Computed values

## Cd<sub>2</sub>HgS<sub>2</sub>Te (I-4m2), Sb dopant on a Te site, 1 out of 5
HSE06 hybrid DFT results
calculated maximum gap around the Fermi energy: 0.290 eV
calculated energy separation between the highest filled and lowest empty states: 0.000 eV
net spin magnetization integrated over the cell: 1 Bohr magnetons
max. atomic spin moment m<sub>s</sub>: 0.275 Bohr magnetons

## ZnN6 (C2), Ge substituting for N (site 6 of 8), 1 in 48
HSE06 hybrid DFT results
calculated maximum gap around the Fermi energy: 2.070 eV
calculated energy separation between the highest filled and lowest empty states: 2.070 eV
net spin magnetization integrated over the cell: 1 Bohr magnetons
max. atomic spin moment m<sub>s</sub>: 0.220 Bohr magnetons

## Zn<sub>6</sub>S<sub>4</sub>SeTe (Cm), neutral missing Zn atom (site 2 of 6), 36 atoms/cell
r2SCAN meta-GGA results
remark: doubtful
calculated maximum gap around the Fermi energy: 0.919 eV

## NbSeO5 (P1), Ta substituting for Nb (6-fold site), 1 in 4
r²SCANh results
calculated maximum gap around the Fermi energy: 4.155 eV
calculated energy separation between the highest filled and lowest empty states: 4.155 eV

## monoclinic ZrO<sub>2</sub> (P2<sub>1</sub>/c), Ca dopant on a Zr site, 1 out of 8
DD-RSH-CAM results
remark: doubtful
calculated maximum gap around the Fermi energy: 3.117 eV
expt.: undoped ZrO2 (P21/c): band gap = 5.5 eV

## In3GaN4 (P-4m2)
HSE12s results
calculated maximum gap around the Fermi energy: 1.035 eV
calculated energy separation between the highest filled and lowest empty states: 1.035 eV

## chalcopyrite ZnSnAs2 (I-42d)
HSEsol results
calculated maximum gap around the Fermi energy: 0.588 eV
calculated energy separation between the highest filled and lowest empty states: 0.588 eV
expt.: band gap = 0.73 eV

## PtSi<sub>3</sub>P<sub>2</sub> (P1), Ga dopant on a Si site (site 3 of 6), 1 out of 24
r2SCAN meta-GGA results
calculated maximum gap around the Fermi energy: 0.606 eV
calculated energy separation between the highest filled and lowest empty states: 0.000 eV

## corundum-type In<sub>2</sub>S<sub>3</sub>, Au dopant on an In site, 1 out of 12
r²SCANh results
calculated maximum gap around the Fermi energy: 1.381 eV
calculated energy separation between the highest filled and lowest empty states: 1.381 eV
expt.: undoped In2S3 (beta, tetragonal, I41/amd): band gap = 2.0 eV (single crystal, optical absorption)

## ordered Ga<sub>0.5</sub>Al<sub>0.5</sub>Te<sub>0.5</sub>Se<sub>0.5</sub> (P3m1), neutral antisite Te on the Se sublattice (site 1 of 4), 48 atoms/cell
HSE06+D3(BJ) results
calculated maximum gap around the Fermi energy: 1.135 eV
calculated energy separation between the highest filled and lowest empty states: 1.135 eV

## ordered Ga<sub>3.5</sub>Al<sub>0.5</sub>N<sub>3</sub>P (Cm), neutral antisite Al on the Ga sublattice (site 6 of 7), 32 atoms/cell
r²SCAN+SOC results
calculated maximum gap around the Fermi energy: 0.245 eV
calculated energy separation between the highest filled and lowest empty states: 0.245 eV

## TlMnSbI<sub>6</sub> (P312), neutral Li in an interstitial position, 27 atoms/cell
HSE06 hybrid DFT results
calculated maximum gap around the Fermi energy: 2.359 eV
calculated energy separation between the highest filled and lowest empty states: 0.000 eV
net spin magnetization integrated over the cell: 14 Bohr magnetons
max. atomic spin moment m<sub>s</sub>: 4.691 Bohr magnetons

## CdCrF<sub>6</sub> (R-3), neutral antisite Cd on the Cr sublattice, 32 atoms/cell
r²SCANh results
calculated maximum gap around the Fermi energy: 1.229 eV
calculated energy separation between the highest filled and lowest empty states: 0.198 eV
net spin magnetization integrated over the cell: 4 Bohr magnetons
max. atomic spin moment m<sub>s</sub>: 1.456 Bohr magnetons

## NaP<sub>2</sub>SbS<sub>6</sub> (P2<sub>1</sub>), As dopant on a P site (site 1 of 2), 1 out of 8
r²SCAN+D3(BJ)-ATM results
calculated maximum gap around the Fermi energy: 2.486 eV
calculated energy separation between the highest filled and lowest empty states: 2.486 eV

## ordered W<sub>0.5</sub>Mo<sub>0.5</sub>Se<sub>0.5</sub>Te<sub>1.5</sub>, S dopant on a Te site (site 1 of 3) in a sheet, 1 out of 18
HSE06 hybrid DFT results
calculated maximum gap around the Fermi energy: 1.612 eV
calculated energy separation between the highest filled and lowest empty states: 1.612 eV

## Cu<sub>2</sub>HgSnS<sub>2</sub>Se<sub>2</sub> (C2), Cl dopant on a S site, 1 out of 8
HSE06 hybrid DFT results
calculated maximum gap around the Fermi energy: 0.271 eV
calculated energy separation between the highest filled and lowest empty states: 0.000 eV

## Ca<sub>2</sub>MgSbBi (Cmc2<sub>1</sub>)
HISS results
calculated maximum gap around the Fermi energy: 1.041 eV
calculated energy separation between the highest filled and lowest empty states: 1.041 eV

## BaY2O4 (Cmcm), neutral H interstitial, 28-atom cell
DFT (PBEsol) results
calculated maximum gap around the Fermi energy: 2.698 eV
calculated energy separation between the highest filled and lowest empty states: 0.000 eV

## NaAg3HfS4 (P-43m), neutral Hf vacancy, 36-atom cell
rSCAN results
remark: doubtful: the moment doesn't fit the electron count, so bands are partly filled on this k-mesh
calculated maximum gap around the Fermi energy: 1.496 eV
calculated energy separation between the highest filled and lowest empty states: 0.000 eV

## Mg<sub>2</sub>OS (Pmmn), neutral H in an interstitial position, 32 atoms/cell
AM05 results
calculated maximum gap around the Fermi energy: 3.038 eV
calculated energy separation between the highest filled and lowest empty states: 0.000 eV

## Ca<sub>2</sub>VN<sub>3</sub> (Cmc2<sub>1</sub>)
v2-sregTM results
calculated maximum gap around the Fermi energy: 2.003 eV
calculated energy separation between the highest filled and lowest empty states: 2.003 eV

## ZnTe (P6<sub>4</sub>22), Si dopant on a Zn site, 8.33% Si substitution
HSE06 hybrid DFT results
calculated maximum gap around the Fermi energy: 1.008 eV
calculated energy separation between the highest filled and lowest empty states: 1.008 eV
expt.: undoped ZnTe (phase not stated): band gap = 2.37 eV (80 K, direct)

## ordered AlP<sub>0.25</sub>As<sub>0.75</sub> (I-42m), neutral antisite Al on the As sublattice (site 2 of 2), 64 atoms/cell
SCAN+rVV10 results
calculated maximum gap around the Fermi energy: 0.342 eV
calculated energy separation between the highest filled and lowest empty states: 0.000 eV

## ZnSnPAs (I212121), Cd substituting for Zn, 1 in 8
HSE12 results
calculated maximum gap around the Fermi energy: 1.357 eV
calculated energy separation between the highest filled and lowest empty states: 1.357 eV